Simulation summary

## alpha-SrSi2
PBE results
bulk modulus: 60 GPa
experiment: bulk modulus = 50.3 GPa (SrSi2 type)

## MgO (No. 136)
rSCAN results
volume: 12.3 Å³ per atom
experiment: MgO (Fm-3m): volume = 9.44 Å³/atom (diffraction)

## MnN (No. 225)
MACE-MPA-0 (machine-learned potential) results
remark: not the ground state
bulk modulus: 98 GPa
experiment: MnN (I4/mmm): bulk modulus = 173 GPa (powder, X-ray diffraction in a diamond anvil cell)

## AuScTe2 (No. 187), at 2 gigapascals
LDA results
density of states within about 0.4 eV of the Fermi level: 0.432 states/eV per atom